First-principles data

Experiment gives WO3 (P21/c) a smallest direct gap of 3.5 eV (direct optical gap, photoelectrochemical). Calculations on WO3 (P4/nmm, tetragonal) with LDA yield a theoretical smallest direct gap of 0.510 eV. Calculations on Hf2Ti2NbN5 (Cm, monoclinic) with LDA yield a volume of 10 Å³ per atom. With PBE, we obtain for Al3As2Sb (P3m1) a lattice constant a of 4.171 Å, a lattice constant c of 10.23 Å, a density of 3.797 g/cm³, a mean distance to the nearest neighbour of 2.515 Å, a shortest distance from Al to its first shell of neighbours of 2.483 Å and a longest distance from Al to its first shell of neighbours of 2.683 Å. Calculations on TiWSiGe (Pmm2) with PBEsol yield a theoretical band gap of 0.0 eV. With PBEsol, we obtain for CaPbHf2O6 (P4/mmm, tetragonal) (remark: doubtful) a mean electron mass of 0.46 electron masses. With SevenNet-0 (machine-learned potential), we obtain for Mg2ZrSiO6 (R3) an energy of formation of -2.8 eV per atom. With PBEsol, we obtain for MnFeNi (P3m1, trigonal) (-1.5% uniaxial strain along [0001]) a lattice constant a of 2.434 Å, a lattice constant c of 5.889 Å, a density of 9.312 g/cm³, a mean distance to the nearest neighbour of 2.361 Å, a shortest distance from Ni to its first shell of neighbours of 2.434 Å and a longest distance from Ni to its first shell of neighbours of 2.461 Å. With r²SCAN, we obtain for TiNb2MoN4 (P3m1, trigonal) (+1% biaxial strain in the (11-20) plane) a lattice constant a of 2.925 Å, a lattice constant c of 11.44 Å, a density of 7.621 g/cm³, a mean distance to the nearest neighbour of 2.184 Å, a shortest distance from Ti to its first shell of neighbours of 2.161 Å and a longest distance from Ti to its first shell of neighbours of 2.194 Å. With GFN1-xTB (tight binding), we obtain for Mo4SSe7 (Cm, monoclinic) (remark: doubtful: it relaxed to a cell whose proportions differ from the given one's by over 8%) a volume of 20 Å³ per atom. Calculations on ScGaN2 (P4/mmm) (on the lattice of ScInN2) with PET-OMat-S (machine-learned potential) yield a shear modulus (Hill average) of 85.95 GPa, a Young's modulus (Hill average) of 202.7 GPa, an elastic constant C11 of 280.1 GPa, an elastic constant C12 of -37.69 GPa, an elastic constant C13 of 80.11 GPa and an elastic constant C33 of 143.8 GPa. When GeO2 (P3121) is measured, the volume is 13.54 Å³/atom (298 K, diffraction). With LDA, we obtain for hexagonal GeO2 a volume of 13 Å³ per atom. Calculations on VMoGeSi3 (Amm2, orthorhombic) (at 4.5 GPa) with LDA (VWN) yield a density of states within about 0.2 eV of the Fermi level of 0.364 states/eV per atom. With PBEsol, we obtain for NaCl-type ZrS a density of states within about 0.2 eV of the Fermi level of 0.713 states/eV per atom and a mean Fermi velocity of 7.717 10⁵ m/s. Calculations on zinc blende SnC with PBE yield a volume of 16 Å³ per atom. Calculations on AgCu2Ga (P4/mmm, tetragonal) (+3% biaxial strain in the (001) plane, other dimensions held) with PBEsol yield a density of states within about 0.2 eV of the Fermi level of 0.291 states/eV per atom, a mean Fermi velocity of 10.29 10⁵ m/s and a mean in-plane stress, positive in tension of 6.681 GPa. With HSE06, we obtain for MoSeTe (P-6m2, hexagonal) (+0.75% uniaxial strain along [1-100]) a theoretical band gap of 0.9 eV. Calculations on TaNbCo6Al4 (Pmm2) with rev-vdW-DF2 yield a net moment of 0.3 μB per atom. Experimentally, TaP (non-centrosymmetric body-centred tetragonal (NbAs type), I41md) has a highest zone-centre phonon of 410.9 cm⁻¹ (single crystal, 300 K, polarized micro-Raman). Calculations on TaP (P-6m2) with PET-OMat-S (machine-learned potential) (remark: without LO-TO splitting) yield a top optical phonon of 365 cm⁻¹. Calculations on CdZnGa4O8 (F-43m, cubic) (-1.2% uniaxial strain along [110]) with PBE yield a mean electron mass of 0.22 electron masses. Calculations on Ge3N4 (P31c, trigonal) (-0.8% biaxial strain in the (0001) plane) with r²SCAN yield a theoretical smallest direct gap of 2.998 eV. With PBE+D3(BJ), we obtain for RbAlPBr (Cc, monoclinic) (remark: doubtful) a hole mass (harmonic mean over directions) of 2.055 m_e. With PET-MAD-S 1.6 (machine-learned potential), we obtain for BaAlSiH (P3m1, trigonal) (+1% biaxial strain in the (0001) plane, other dimensions held) an energy relative to the unstrained cell of 1.887 meV/atom and a mean in-plane stress, positive in tension of 1.413 GPa. Calculations on AgTlS (Pnma, orthorhombic) with PBEsol yield a bulk modulus of 34 GPa. Measurements on Ag (Fm-3m) at ambient pressure find a volume of 16.87 Å³/atom (diffraction). Calculations on Ag (at 2.5 GPa) with GFN1-xTB (tight binding) yield a volume of 19 Å³ per atom.